Q: What does PET-OMAD-S (machine-learned potential) give for NaHg2 (No. 191)?
A: The polycrystalline shear modulus in the Voigt-Reuss-Hill approximation is 11.89 GPa, the Hill Young's modulus E_H is 31.75 GPa, the c11 is 60.00 GPa, the c12 is 33.85 GPa, the c13 is 16.68 GPa and the c33 is 43.74 GPa.

Q: What does PBEsol give for AlMo3 (No. 123)?
A: The polycrystalline shear modulus in the Voigt-Reuss-Hill approximation is 77.44 GPa, the Hill Young's modulus E_H is 208.4 GPa, the c11 is 299.9 GPa, the c12 is 176.0 GPa, the c13 is 190.8 GPa and the c33 is 308.3 GPa.

Task: estimate the PBEsol result for Tl2Bi2TeSe3 (Cm).
Answer: polycrystalline shear modulus in the Voigt-Reuss-Hill approximation 21.69 GPa, Hill Young's modulus E_H 54.95 GPa, largest normal-mode wavenumber at the simulation cell's Brillouin-zone center 138.4 1/cm, alloy formation enthalpy from the R-3m parent compounds TlBiSe2 and TlBiTe2 5.673 meV atom⁻¹, Poisson's ratio (Hill) 0.267 and longitudinal wave velocity of the polycrystalline aggregate 2.875 km/s

Task: estimate the PET-OMAD-S (machine-learned potential) result for rock-salt InN (No. 225).
Answer: polycrystalline shear modulus in the Voigt-Reuss-Hill approximation 99.70 GPa, Hill Young's modulus E_H 250.7 GPa, c11 270.6 GPa, c12 122.7 GPa, c44 121.8 GPa and Poisson's ratio (Hill) 0.257

Q: What does PBEsol give for cassiterite (SnO2)?
A: The polycrystalline shear modulus in the Voigt-Reuss-Hill approximation is 88.29 GPa, the Hill Young's modulus E_H is 229.7 GPa, the c11 is 230.6 GPa, the c12 is 163.0 GPa and the c13 is 144.1 GPa.
Measurements on it find a shear modulus of 101 GPa (single crystal, Voigt-Reuss-Hill average of ultrasonic elastic constants), a Young's modulus of 233 GPa, a C11 of 261.7 GPa (cassiterite (rutile structure), 298 K), a C12 of 177.2 GPa (cassiterite (rutile structure), 298 K) and a C13 of 155.5 GPa (cassiterite (rutile structure), 298 K).

Task: estimate the PBEsol result for ordered In0.75Al0.25Sb (No. 115).
Answer: polycrystalline shear modulus in the Voigt-Reuss-Hill approximation 21.90 GPa, Hill Young's modulus E_H 56.46 GPa, c11 78.03 GPa, c12 22.35 GPa, c13 34.46 GPa and c33 62.85 GPa

Q: What does PBEsol give for InSb?
A: The polycrystalline shear modulus in the Voigt-Reuss-Hill approximation is 20.52 GPa, the Hill Young's modulus E_H is 53.07 GPa, the c11 is 61.00 GPa, the c12 is 33.66 GPa, the c44 is 26.94 GPa and the Poisson's ratio (Hill) is 0.293.
Experiment gives InSb (F-43m) a shear modulus of 22.1 GPa (isotropic average of measured elastic constants), a Young's modulus of 61.9 GPa (zincblende, isotropic polycrystal average), a C11 of 67.2 GPa (ZnS type, single crystal, adiabatic), a C12 of 37.88 GPa (sphalerite, single crystal, extrapolated to 0 K), a C44 of 30.71 GPa (single crystal, 300 K) and a Poisson's ratio of 0.27 (sphalerite).

Q: What does PW91 give for InAlO3 (No. 160)?
A: The polycrystalline shear modulus in the Voigt-Reuss-Hill approximation is 85.92 GPa, the Hill Young's modulus E_H is 221.8 GPa, the c11 is 277.6 GPa, the c12 is 133.8 GPa and the c13 is 116.5 GPa.

Task: estimate the MACE-MPA-0 (machine-learned potential) result for rock-salt LaSe (No. 225).
Answer: polycrystalline shear modulus in the Voigt-Reuss-Hill approximation 32.49 GPa, Hill Young's modulus E_H 83.93 GPa, c11 162.3 GPa, c12 19.69 GPa, c44 17.99 GPa and Poisson's ratio (Hill) 0.292

Q: What does PBEsol give for B2NP (No. 115)?
A: The polycrystalline shear modulus in the Voigt-Reuss-Hill approximation is 214.6 GPa, the Hill Young's modulus E_H is 491.8 GPa, the c11 is 515.3 GPa, the c12 is 39.94 GPa and the c13 is 118.2 GPa.

Task: estimate the PBEsol result for rock-salt BaS.
Answer: polycrystalline shear modulus in the Voigt-Reuss-Hill approximation 26.01 GPa, Hill Young's modulus E_H 65.79 GPa, c11 104.6 GPa, c12 17.64 GPa and c44 18.19 GPa

Task: estimate the PET-OMAD-S (machine-learned potential) result for YCu (No. 221).
Answer: polycrystalline shear modulus in the Voigt-Reuss-Hill approximation 33.67 GPa, Hill Young's modulus E_H 87.44 GPa, c11 111.8 GPa, c12 52.61 GPa, c44 36.67 GPa and Poisson's ratio (Hill) 0.299
Experiment gives it a C11 of 113.4 GPa (300 K, experiment quoted from Morris et al. 2004), a C12 of 48.4 GPa (300 K, experiment quoted from Morris et al. 2004), a C44 of 32.3 GPa (300 K, experiment quoted from Morris et al. 2004) and a Poisson's ratio of 0.3 (from measured elastic constants).

Task: estimate the PET-OMAD-S (machine-learned potential) result for TiTaNbAl5 (No. 123).
Answer: polycrystalline shear modulus in the Voigt-Reuss-Hill approximation 70.17 GPa, Hill Young's modulus E_H 176.2 GPa, c11 175.7 GPa, c12 114.1 GPa, c13 73.68 GPa and c33 205.9 GPa

Task: estimate the PBEsol result for rock-salt MgSe (No. 225).
Answer: polycrystalline shear modulus in the Voigt-Reuss-Hill approximation 44.53 GPa, Hill Young's modulus E_H 108.9 GPa, c11 127.8 GPa, c12 34.31 GPa and c44 43.11 GPa

Q: What does PBEsol give for beta-PbF2?
A: The polycrystalline shear modulus in the Voigt-Reuss-Hill approximation is 24.18 GPa, the Hill Young's modulus E_H is 65.63 GPa, the c11 is 112.8 GPa, the c12 is 58.46 GPa and the c44 is 22.37 GPa.
Experimentally, it has a shear modulus of 22.43 GPa (fluorite, single crystal, 298 K, Hill average of single-crystal constants, resonance), a Young's modulus of 60.6 GPa (β), a C11 of 88.8 GPa (cubic, single crystal, 300 K), a C12 of 47.2 GPa (fluorite, single crystal) and a C44 of 24.54 GPa (fluorite, single crystal).

Task: estimate the PET-MAD-S 1.6 (machine-learned potential) result for ordered TaAs0.5P0.5 (No. 187).
Answer: polycrystalline shear modulus in the Voigt-Reuss-Hill approximation 105.1 GPa, Hill Young's modulus E_H 259.9 GPa, c11 240.8 GPa, c12 92.62 GPa, c13 123.8 GPa and c33 351.0 GPa

Q: What does PBEsol give for MgCN2 (No. 166)?
A: The polycrystalline shear modulus in the Voigt-Reuss-Hill approximation is 25.31 GPa, the Hill Young's modulus E_H is 70.22 GPa, the c11 is 149.2 GPa, the c12 is 45.58 GPa and the c13 is 61.53 GPa.

Q: What does SevenNet-0 (machine-learned potential) give for CaZnO2 (No. 141)?
A: The polycrystalline shear modulus in the Voigt-Reuss-Hill approximation is 48.15 GPa, the Hill Young's modulus E_H is 127.3 GPa, the c11 is 165.7 GPa, the c12 is 62.49 GPa, the c13 is 98.60 GPa and the c33 is 271.8 GPa.

Task: estimate the PBEsol result for AlAs (ε_[111] = -1%, uniaxial).
Answer: polycrystalline shear modulus in the Voigt-Reuss-Hill approximation 39.90 GPa, Hill Young's modulus E_H 101.4 GPa, strain energy E_s 0.911 meV atom⁻¹, uniaxial normal stress (compression negative) -1.260 GPa and Poisson's ratio (Hill) 0.271
Measurements on unstrained AlAs (F-43m) find a shear modulus of 42.4 GPa, a Young's modulus of 116 GPa and a Poisson's ratio of 0.27.

Q: What does PET-OMAD-S (machine-learned potential) give for ordered InP0.5As0.5 (No. 115)?
A: The polycrystalline shear modulus in the Voigt-Reuss-Hill approximation is 27.95 GPa, the Hill Young's modulus E_H is 72.44 GPa, the c11 is 103.5 GPa, the c12 is 26.62 GPa, the c13 is 47.06 GPa and the c33 is 83.21 GPa.

Task: estimate the PBEsol result for In2AlAs3 (No. 119).
Answer: polycrystalline shear modulus in the Voigt-Reuss-Hill approximation 30.27 GPa, Hill Young's modulus E_H 77.92 GPa, c11 108.5 GPa, c12 27.79 GPa and c13 47.55 GPa

Q: What does PET-OMAD-S (machine-learned potential) give for In2AlSb3 (I-4m2)?
A: The polycrystalline shear modulus in the Voigt-Reuss-Hill approximation is 23.19 GPa, the Hill Young's modulus E_H is 59.52 GPa, the c11 is 80.97 GPa, the c12 is 21.13 GPa, the c13 is 35.85 GPa and the c33 is 64.35 GPa.

Q: What does MACE-MPA-0 (machine-learned potential) give for Mg3PbS4 (No. 221)?
A: The polycrystalline shear modulus in the Voigt-Reuss-Hill approximation is 33.21 GPa, the Hill Young's modulus E_H is 83.73 GPa, the largest normal-mode wavenumber at the simulation cell's Brillouin-zone center is 233.3 1/cm, the alloy formation enthalpy from the Fm-3m parent compounds PbS and MgS is 169.4 meV atom⁻¹, the Poisson's ratio (Hill) is 0.261 and the longitudinal wave velocity of the polycrystalline aggregate is 5.000 km/s.

Q: What does PET-OMAD-S (machine-learned potential) give for NbVN2 (No. 187)?
A: The polycrystalline shear modulus in the Voigt-Reuss-Hill approximation is 210.2 GPa, the Hill Young's modulus E_H is 512.7 GPa, the c11 is 554.0 GPa, the c12 is 158.7 GPa, the c13 is 150.3 GPa and the c33 is 734.9 GPa.

Q: What does PET-OMAD-S (machine-learned potential) give for NbMo2 (No. 139)?
A: The polycrystalline shear modulus in the Voigt-Reuss-Hill approximation is 79.21 GPa, the Hill Young's modulus E_H is 212.6 GPa, the c11 is 376.4 GPa, the c12 is 147.1 GPa, the c13 is 151.0 GPa and the c33 is 362.7 GPa.

Task: estimate the PET-OMAD-S (machine-learned potential) result for AlB2-type HfB2 (P6/mmm).
Answer: polycrystalline shear modulus in the Voigt-Reuss-Hill approximation 207.8 GPa, Hill Young's modulus E_H 477.1 GPa, c11 538.1 GPa, c12 47.73 GPa, c13 127.0 GPa and c33 364.3 GPa
In experiments on it, the shear modulus is 228 GPa and the Young's modulus is 480 GPa (hexagonal).

Task: estimate the PET-OMAD-S (machine-learned potential) result for CaAuSb (No. 216).
Answer: polycrystalline shear modulus in the Voigt-Reuss-Hill approximation 31.67 GPa, Hill Young's modulus E_H 81.14 GPa, c11 97.40 GPa, c12 43.86 GPa, c44 35.44 GPa and Poisson's ratio (Hill) 0.281

Task: estimate the MACE-MPA-0 (machine-learned potential) result for rock-salt LaAs.
Answer: polycrystalline shear modulus in the Voigt-Reuss-Hill approximation 42.79 GPa, Hill Young's modulus E_H 104.4 GPa, c11 145.5 GPa, c12 20.31 GPa, c44 33.03 GPa and Poisson's ratio (Hill) 0.220

Q: What does PBEsol give for CaGaSiH (No. 156)?
A: The polycrystalline shear modulus in the Voigt-Reuss-Hill approximation is 45.35 GPa, the Hill Young's modulus E_H is 108.4 GPa, the c11 is 164.0 GPa, the c12 is 45.71 GPa, the c13 is 24.13 GPa and the c33 is 69.61 GPa.

Q: What does PBEsol give for Sc4NiPd3Sb4 (No. 215)?
A: The polycrystalline shear modulus in the Voigt-Reuss-Hill approximation is 55.68 GPa, the Hill Young's modulus E_H is 143.3 GPa, the largest normal-mode wavenumber at the simulation cell's Brillouin-zone center is 245.7 1/cm, the alloy formation enthalpy from the F-43m parent compounds ScNiSb and ScPdSb is 6.183 meV atom⁻¹, the Poisson's ratio (Hill) is 0.287 and the longitudinal wave velocity of the polycrystalline aggregate is 5.101 km/s.

Task: estimate the PBEsol result for GaB3P4 (No. 215).
Answer: polycrystalline shear modulus in the Voigt-Reuss-Hill approximation 112.4 GPa, Hill Young's modulus E_H 265.7 GPa, largest normal-mode wavenumber at the simulation cell's Brillouin-zone center 710.4 1/cm, alloy formation enthalpy from the F-43m parent compounds BP and GaP 208.2 meV atom⁻¹, Poisson's ratio (Hill) 0.182 and Vickers hardness (empirical model) 16.98 GPa

Q: What does PET-OMAD-S (machine-learned potential) give for rutile IrO2 (under 9 GPa)?
A: The polycrystalline shear modulus in the Voigt-Reuss-Hill approximation is 91.40 GPa, the Hill Young's modulus E_H is 250.7 GPa, the c11 is 351.1 GPa, the c12 is 326.2 GPa, the c13 is 235.0 GPa and the c33 is 689.0 GPa.